DFT results

r2SCAN meta-GGA predicts that TlBaLaSi3O9 (P-1) has a K_0 of 67 GPa.
r2SCAN+D4 predicts that CdI2-type silicon disulfide (P-3m1) has a formation energy from the elements of -0.65 eV/atom. In the lab, SiS2 (Ibam) shows a formation enthalpy of -250 kJ/mol (298 K, thermochemical tables).